Computed values

With TASK, we obtain for neutral Vac_Pt (next to 1 Au and 11 Pt) in tetragonal Pt8Au [I4/mmm] (cell size N_atoms = 27) a mean density of states in a window of roughly ±0.4 eV centred on EF of 1.335 states/eV per atom.

With HISS, we obtain for triclinic Zn2Si33C35 [P1] (dopant pair: middle) a theoretical largest energy gap near the Fermi level of 2.015 eV, a theoretical E_gap (HOMO-LUMO) of 0.351 eV, a total spin moment per cell of 4 μ_B and a maximum site-projected spin moment of 0.395 μ_B.

With WC, we obtain for tetragonal Ca6ZnAl [I4/mmm] a mean density of states in a window of roughly ±0.2 eV centred on EF of 0.797 states/eV per atom.

Calculations on a (100) slab of orthorhombic ZnInNO [Pca21] (film thickness 14.7 Å) with HISS yield a CBM depth below vacuum of 4.31 eV.

With DFT-PBEsol, we obtain for Mn_Ni (5-fold site) in tetragonal La2Ni3IrGe4 [P-4m2] (1 of 12 replaced) a cell length a of 4.157 Å, a c of 9.889 Å, a ⟨dNN⟩ (dopant site, 5-fold coordination) of 2.442 Å and a volumetric strain based on volume per atom of 0.545 %.

Calculations on neutral O_i in monoclinic Ca2MnSnSe4 [P2/m] (32-atom supercell, elemental reference states) with DFT-HSE06 yield a formation energy of -0.65 eV.

With DFT-PBEsol, we obtain for hexagonal Ti6CuGa2 [P-62m] an elastic stiffness constant C33 of 192.1 GPa, an elastic stiffness constant C44 of 72.61 GPa, a Poisson's ratio (Voigt–Reuss–Hill average) of 0.292, a longitudinal sound speed in the polycrystalline material of 6.169 km/s, an isotropic aggregate VS of 3.345 km/s and a ΘD (elastic) of 443.7 K.

Calculations on a (001) slab of orthorhombic Pb2CdS3 [Cmcm] (film thickness 11.7 Å) with DFT-HSE06 yield a surface energy per unit area of 0.10 J/m^2.

Calculations on a (11-20) slab of rhombohedral LuTlPo2 [R-3m] (film thickness 6.6 Å) with DFT-PBEsol yield an ionisation energy of 4.18 eV.

Calculations on neutral Vac_Ru in orthorhombic Ru2PtAl3 [Cmmm] (24-atom supercell, elemental reference states) with SOGGA (remark: doubtful: it includes the strain energy of another functional's geometry) yield a formation energy of 2.15 eV.

Calculations on H_O (site 1 of 2) in rhombohedral CdBi2PbO6 [R3] (1 of 24 replaced) with DFT-r2SCAN yield a substitution energy of 2.93 eV.

With r2SCAN+SOC, we obtain for a (10-10) slab of hexagonal AuInBi [P63mc] (film thickness 7.8 Å) (remark: doubtful: it includes the strain energy of another functional's geometry) a surface energy per unit area of 0.40 J/m^2.

Calculations on Cl_Se in tetragonal Mg2CuGaSe4 [I-42m] (1 of 20 replaced) with PET-OMat-S (machine-learned potential) yield a substitution energy of -0.15 eV.

With DFT (LDA), we obtain for a (100) slab of tetragonal BeZn3S4 [I-42m] (film thickness 13.1 Å) (remark: doubtful: it includes the strain energy of another functional's geometry) a surface energy per unit area of 1.70 J/m^2.

Calculations on a (11-20) slab of rhombohedral SrCaNI [R-3m] (film thickness 3.9 Å) with DFT-HSE06 yield a theoretical smallest valence-to-conduction band gap at the same k-point of 1.997 eV.

Calculations on orthorhombic Cu2HgGeSe2Te2 [Fmm2] with DFT-PBEsol yield a theoretical Eg of 0.00 eV.

Calculations on tetragonal Hf2PdCu2 [P4/mbm] with SevenNet-l3i5 (machine-learned potential) (remark: doubtful: it relaxed to a cell whose proportions differ from the given one's by over 8%) yield an enthalpy of formation of -0.35 eV atom⁻¹.

With DFT-r2SCAN, we obtain for Sc_Hf (3-fold site) in orthorhombic Hf5Co2Sb [Fmmm] (1 of 20 replaced) a cell length a of 9.883 Å, a b of 9.855 Å, a c of 12.72 Å, a ⟨dNN⟩ (dopant site, 3-fold coordination) of 2.713 Å and a volumetric strain based on volume per atom of -0.141 %.

Calculations on a (100) slab of orthorhombic RuFeSi [Cmcm] (film thickness 3.8 Å) with rVV10+SOC (remark: doubtful: it includes the strain energy of another functional's geometry) yield a surface energy per unit area of 2.27 J/m^2.

Calculations on the (110) surface of MoPt4 [I4/mmm] (5.8 Å film) with DFT-HSE06 (remark: doubtful: it includes the strain energy of another functional's geometry) yield a surface energy per unit area of 2.46 J/m^2.

Calculations on a neutral Y vacancy (13-fold site) in Y5Ru4Ga [P4/mmm] (40-atom cell) with DFT-r2SCAN yield a mean density of states in a window of roughly ±0.4 eV centred on EF of 0.666 states/eV per atom.

Calculations on Pb_In (site 1 of 2) in monoclinic BaIn2O4 [P21/m] (1 of 8 replaced) with DFT-HSE06 (remark: doubtful: a missing or small moment may come from starting with too little spin, or none) yield a theoretical largest energy gap near the Fermi level of 2.089 eV and a theoretical E_gap (HOMO-LUMO) of 0.000 eV. When undoped BaIn2O4 (monoclinic, P21/c) is measured, the band gap is 2.8 eV (powder, diffuse reflectance).

With DFT-PBEsol, we obtain for a (100) slab of tetragonal Sc2SnO2 [I4/mmm] (film thickness 3.6 Å) a surface energy per unit area of 0.96 J/m^2.

With r2SCAN+D3(BJ)-ATM, we obtain for neutral Vac_N (site 1 of 3) in hexagonal HfZr5N6 [P-6m2] (cell size N_atoms = 48) a mean density of states in a window of roughly ±0.4 eV centred on EF of 0.274 states/eV per atom.